Ag8Sn (I4/mmm) was studied in DFT (PBEsol) (remark: doubtful), where its density of states within about 0.4 eV of the Fermi energy equals 0.264 states/eV per atom.
A neutral V-on-Mo antisite (site 2 of 3) in Mo3VSe3Te5 (P3m1) (36-atom cell) was studied in rVV10, where its density of states within about 0.4 eV of the Fermi energy equals 0.399 states/eV per atom, its spin polarization near EF equals -8.10 %, its total spin moment per cell equals 2.727 μB and its largest atomic spin magnetic moment equals 0.923 μB.
Within r²SCAN+rVV10, a neutral Ti-site vacancy in TiNb2Ge2 (P4/mbm) (30-atom host supercell) is found to have a density of states within about 0.4 eV of the Fermi energy of 0.430 states/eV per atom.
A Sc substitutional on Ti in Mg2TiPd9 (P4/mmm) (sublattice concentration 1/4) was studied in r²SCAN+SOC, where its density of states within about 0.4 eV of the Fermi energy equals 0.798 states/eV per atom.
V substituting for Zr in rock-salt ZrN (Fm-3m) (12.5% V) was studied in WC, where its density of states within about 0.4 eV of the Fermi energy equals 0.336 states/eV per atom, its spin polarization near EF equals -0.59 %, its total spin moment per cell equals 1.308 μB and its largest atomic spin magnetic moment equals 1.375 μB.
Within r²SCAN+rVV10, a neutral S-site vacancy (site 1 of 2) in TiMo3S2Te6 (P3m1) (36-atom host supercell) is found to have a density of states within about 0.4 eV of the Fermi energy of 0.383 states/eV per atom.
Within MS-PBEl, a Pb substitutional on Bi in Ba2SnBiO6 (Fm-3m) (sublattice concentration 1/4) is found to have a density of states within about 0.4 eV of the Fermi energy of 0.086 states/eV per atom.
Within hybrid DFT (HSE06), a neutral Nb-site vacancy in ZrNbMn4 (F-43m) (24-atom host supercell) is found to have a density of states within about 0.4 eV of the Fermi energy of 0.485 states/eV per atom, a spin polarization near EF of -9.00 %, a total spin moment per cell of 44.23 μB and a largest atomic spin magnetic moment of 3.492 μB.
hcp Ag (P6_3/mmc) was studied in hybrid DFT (HSE06), where its density of states within about 0.4 eV of the Fermi energy equals 0.240 states/eV per atom.
TiGaF6 (R-3) was studied in DFT (PBEsol), where its density of states within about 0.4 eV of the Fermi energy equals 0.480 states/eV per atom, its spin polarization near EF equals 97.45 % and its largest atomic spin magnetic moment equals 0.758 μB.
A Sn substitutional on As in Sc4PAsSb2 (P2/m) (sublattice concentration 1/4) was studied in DFT (PBEsol), where its density of states within about 0.4 eV of the Fermi energy equals 0.291 states/eV per atom.
An As substitutional on P in W3P (C2) (sublattice concentration 1/8) was studied in SOGGA, where its density of states within about 0.4 eV of the Fermi energy equals 0.593 states/eV per atom.
Within r²SCAN+rVV10+SOC, a neutral Ga-site vacancy (4-fold site) in La2Rh4ZnGa3 (P-4m2) (30-atom host supercell) (remark: doubtful: the cell's symmetry or starting geometry may have kept it from a lower structure) is found to have a density of states within about 0.4 eV of the Fermi energy of 0.461 states/eV per atom.
An Al substitutional on B in Sc2Ni6B (Fm-3m) (sublattice concentration 1/4) was studied in r²SCAN+SOC (remark: doubtful: the average over energy may be far from the value at the Fermi level itself, and can even change the other way), where its density of states within about 0.4 eV of the Fermi energy equals 0.498 states/eV per atom.
Within HSE12, a Pd substitutional on Pt (next to 8 Pt and 4 Y) in YMnPt6 (P4/mmm) (sublattice concentration 1/24) is found to have a density of states within about 0.4 eV of the Fermi energy of 0.400 states/eV per atom, a spin polarization near EF of -9.72 %, a total spin moment per cell of 24.16 μB and a largest atomic spin magnetic moment of 4.447 μB.
Within DFT (LDA), Heusler NbCo2Al (Fm-3m) is found to have a density of states within about 0.4 eV of the Fermi energy of 0.752 states/eV per atom, a spin polarization near EF of -3.80 % and a largest atomic spin magnetic moment of 0.858 μB. Experiment gives it an ordered moment of 0.67 μB (for Co).
Pt2AuCu9 (P4/mmm) was studied in optPBE-vdW, where its density of states within about 0.4 eV of the Fermi energy equals 0.322 states/eV per atom.
HfNi5 (F-43m) was studied in rVV10, where its density of states within about 0.4 eV of the Fermi energy equals 1.308 states/eV per atom and its largest atomic spin magnetic moment equals 0.002 μB.
A P substitutional on C (site 1 of 2) in Nb2VCN2 (Pm) (sublattice concentration 1/4) was studied in HSE12s, where its density of states within about 0.4 eV of the Fermi energy equals 0.348 states/eV per atom.
W2Ir9Pt (P4/mmm) was studied in r²SCAN+SOC, where its density of states within about 0.4 eV of the Fermi energy equals 0.626 states/eV per atom.
Hf4RhAu (P4/mmm) was studied in rev-vdW-DF2, where its density of states within about 0.4 eV of the Fermi energy equals 0.607 states/eV per atom.
Within r²SCAN+SOC, a P substitutional on N in θ-TaN (sublattice concentration 1/18) is found to have a density of states within about 0.4 eV of the Fermi energy of 0.041 states/eV per atom.
Within DFT (r2SCAN), Ag2PO4 (I4/mmm) is found to have a density of states within about 0.4 eV of the Fermi energy of 0.391 states/eV per atom.
An O substitutional on N (site 1 of 7) in Ta3Nb4N7 (Amm2) (14.3% O doping) was studied in optB86b-vdW, where its density of states within about 0.4 eV of the Fermi energy equals 0.216 states/eV per atom.